{"compound": "ZnNiGd", "space_group": "No. 189", "method": "r2SCAN meta-GGA", "remark": "the magnetic order is undecided", "largest atomic moment [μB]": 7.09, "magnetisation [T]": 0.00, "size of the spin polarisation at Fermi level [%]": 0.00, "lead of parallel spins over the best other order [meV per magnetic atom]": -3}
{"compound": "NiMnSc2O6", "space_group": "P21/c", "method": "r2SCAN+U+rVV10", "remark": "the magnetic order is undecided", "largest atomic moment [μB]": 2.65, "magnetisation [T]": 0.60, "lead of parallel spins over the best other order [meV per magnetic atom]": 0.0}
{"compound": "niobium tetrafluoride (NbF4)", "space_group": "No. 139", "method": "r2SCAN meta-GGA", "largest atomic moment [μB]": 0.42, "magnetisation [T]": 0.00, "lead of parallel spins over the best other order [meV per magnetic atom]": -91}
{"compound": "α-manganese dioxide", "method": "HSE06 hybrid DFT", "largest atomic moment [μB]": 2.58, "magnetisation [T]": 0.00, "lead of parallel spins over the best other order [meV per magnetic atom]": -24, "observed": "MnO2 (rutile, P42/mnm): ordered moment 2.34 μB (for Mn, neutron scattering)"}
{"compound": "Cu9Ta16O48", "space_group": "Fmmm", "method": "r2SCAN meta-GGA", "remark": "the magnetic order is undecided", "largest atomic moment [μB]": 0.64, "magnetisation [T]": 0.10, "size of the spin polarisation at Fermi level [%]": 100, "lead of parallel spins over the best other order [meV per magnetic atom]": 2}
{"compound": "Co4LaB", "space_group": "No. 191", "method": "r2SCAN meta-GGA", "largest atomic moment [μB]": 1.93, "magnetisation [T]": 0.64, "size of the spin polarisation at Fermi level [%]": 42, "observed": "saturation moment per atom 0.533 μB (CeCo4B type)"}
{"compound": "Gd3MgO", "space_group": "Pm-3m", "method": "r2SCAN meta-GGA", "largest atomic moment [μB]": 7.08, "magnetisation [T]": 0.00, "size of the spin polarisation at Fermi level [%]": 0.00, "lead of parallel spins over the best other order [meV per magnetic atom]": -16}
{"compound": "FeY2Ge4", "space_group": "No. 4", "method": "r2SCAN meta-GGA", "largest atomic moment [μB]": 2.16, "magnetisation [T]": 0.00, "size of the spin polarisation at Fermi level [%]": 0.00, "lead of parallel spins over the best other order [meV per magnetic atom]": -29}
{"compound": "W3Fe2Li2O12", "space_group": "No. 60", "method": "r2SCAN meta-GGA", "largest atomic moment [μB]": 3.37, "magnetisation [T]": 0.00, "lead of parallel spins over the best other order [meV per magnetic atom]": -3}
{"compound": "Mn2EuO5", "space_group": "No. 55", "method": "r2SCAN meta-GGA", "remark": "the magnetic order is undecided", "largest atomic moment [μB]": 6.10, "magnetisation [T]": 0.91, "size of the spin polarisation at Fermi level [%]": 100, "lead of parallel spins over the best other order [meV per magnetic atom]": -15}
{"compound": "Ni6YGe4", "space_group": "No. 166", "method": "r2SCAN meta-GGA", "remark": "the magnetic order is undecided", "largest atomic moment [μB]": 0.20, "magnetisation [T]": 0.10, "size of the spin polarisation at Fermi level [%]": 8, "lead of parallel spins over the best other order [meV per magnetic atom]": 2}
{"compound": "MnPd4", "space_group": "I4/m", "method": "r2SCAN meta-GGA", "largest atomic moment [μB]": 4.21, "magnetisation [T]": 0.00, "size of the spin polarisation at Fermi level [%]": 0.00, "lead of parallel spins over the best other order [meV per magnetic atom]": -38}
{"compound": "SrMn2F6", "space_group": "Pnma", "method": "r2SCAN+U+rVV10", "largest atomic moment [μB]": 4.20, "magnetisation [T]": 0.00, "lead of parallel spins over the best other order [meV per magnetic atom]": -14}
{"compound": "AlTm", "space_group": "No. 63", "method": "r2SCAN+rVV10", "remark": "4f moments left out; the magnetic order is undecided", "largest atomic moment [μB]": 0.13, "magnetisation [T]": 0.09, "size of the spin polarisation at Fermi level [%]": 27, "observed": "AlTm (Pbcm): ordered moment 5.5 μB (for Tm, 4.2 K, site II)"}
{"compound": "MnSr6O8", "space_group": "No. 225", "method": "r2SCAN meta-GGA", "largest atomic moment [μB]": 2.69, "magnetisation [T]": 0.00, "lead of parallel spins over the best other order [meV per magnetic atom]": -1}
{"compound": "ZnFeTiP3O12", "space_group": "No. 161", "method": "r2SCAN+U", "largest atomic moment [μB]": 4.00, "magnetisation [T]": 0.00, "lead of parallel spins over the best other order [meV per magnetic atom]": -17}
{"compound": "Mn4Sr7O13", "space_group": "No. 14", "method": "r2SCAN meta-GGA", "largest atomic moment [μB]": 2.94, "magnetisation [T]": 0.00, "lead of parallel spins over the best other order [meV per magnetic atom]": -161}
{"compound": "V4Ni2O9", "space_group": "No. 9", "method": "r2SCAN+U", "largest atomic moment [μB]": 1.64, "lead of parallel spins over the best other order [meV per magnetic atom]": -34}
{"compound": "TaSn4Hg3Ag8Se16", "space_group": "No. 1", "method": "r2SCAN+rVV10", "largest atomic moment [μB]": 0.22, "magnetisation [T]": 0.00, "lead of parallel spins over the best other order [meV per magnetic atom]": -7}
{"compound": "Mn3SiC", "space_group": "No. 166", "method": "r2SCAN meta-GGA", "largest atomic moment [μB]": 2.80, "magnetisation [T]": 0.00, "size of the spin polarisation at Fermi level [%]": 0.00, "lead of parallel spins over the best other order [meV per magnetic atom]": -116}
{"compound": "RbMn4Se8", "space_group": "R-3m", "method": "r2SCAN meta-GGA", "remark": "the magnetic order is undecided", "largest atomic moment [μB]": 3.63, "magnetisation [T]": 0.39, "size of the spin polarisation at Fermi level [%]": 100, "lead of parallel spins over the best other order [meV per magnetic atom]": 0.0}
{"compound": "iron(II) perrhenate (FeRe2O8)", "space_group": "No. 12", "method": "r2SCANh", "largest atomic moment [μB]": 3.50, "magnetisation [T]": 0.26, "lead of parallel spins over the best other order [meV per magnetic atom]": 0.0}
{"compound": "Al2CuMn", "space_group": "No. 123", "method": "r2SCAN meta-GGA", "largest atomic moment [μB]": 3.04, "magnetisation [T]": 0.00, "size of the spin polarisation at Fermi level [%]": 0.00, "lead of parallel spins over the best other order [meV per magnetic atom]": -21}
{"compound": "W7Sr24PO48", "space_group": "No. 2", "method": "r2SCANh", "remark": "the magnetic order is undecided", "largest atomic moment [μB]": 0.23, "magnetisation [T]": 0.01}
{"compound": "double perovskite EuSr2SbO6", "method": "r2SCAN meta-GGA", "largest atomic moment [μB]": 5.91, "magnetisation [T]": 0.48, "lead of parallel spins over the best other order [meV per magnetic atom]": 2}
{"compound": "double perovskite TaCrCa2O6", "method": "r2SCAN+U", "largest atomic moment [μB]": 2.40, "magnetisation [T]": 0.00, "lead of parallel spins over the best other order [meV per magnetic atom]": -9}
{"compound": "Ca5Ir3O12", "space_group": "P-62m", "method": "r2SCAN meta-GGA", "remark": "the magnetic order is undecided", "largest atomic moment [μB]": 0.73, "magnetisation [T]": 0.08, "size of the spin polarisation at Fermi level [%]": 35, "lead of parallel spins over the best other order [meV per magnetic atom]": -9}
{"compound": "MoGdO4F", "space_group": "No. 14", "method": "r2SCAN+U", "remark": "the magnetic order is undecided", "largest atomic moment [μB]": 6.86, "magnetisation [T]": 0.00, "lead of parallel spins over the best other order [meV per magnetic atom]": 0.0}
{"compound": "CeLaN2", "space_group": "No. 166", "method": "r2SCAN meta-GGA", "remark": "the magnetic order is undecided", "largest atomic moment [μB]": 0.47, "magnetisation [T]": 0.00, "size of the spin polarisation at Fermi level [%]": 0.00, "lead of parallel spins over the best other order [meV per magnetic atom]": -2}
{"compound": "MnCd4Te5", "space_group": "No. 82", "method": "r2SCAN+rVV10", "remark": "the magnetic order is undecided", "largest atomic moment [μB]": 4.38, "magnetisation [T]": 0.00, "lead of parallel spins over the best other order [meV per magnetic atom]": -5}
{"compound": "Rb2TaNiS4", "space_group": "C2/c", "method": "r2SCAN+rVV10", "remark": "the magnetic order is undecided", "largest atomic moment [μB]": 0.84, "magnetisation [T]": 0.05, "lead of parallel spins over the best other order [meV per magnetic atom]": 0.0}
{"compound": "EuSrAs2", "space_group": "No. 189", "method": "r2SCAN+rVV10", "remark": "the magnetic order is undecided", "largest atomic moment [μB]": 6.73, "magnetisation [T]": 0.00, "size of the spin polarisation at Fermi level [%]": 0.00, "lead of parallel spins over the best other order [meV per magnetic atom]": -1}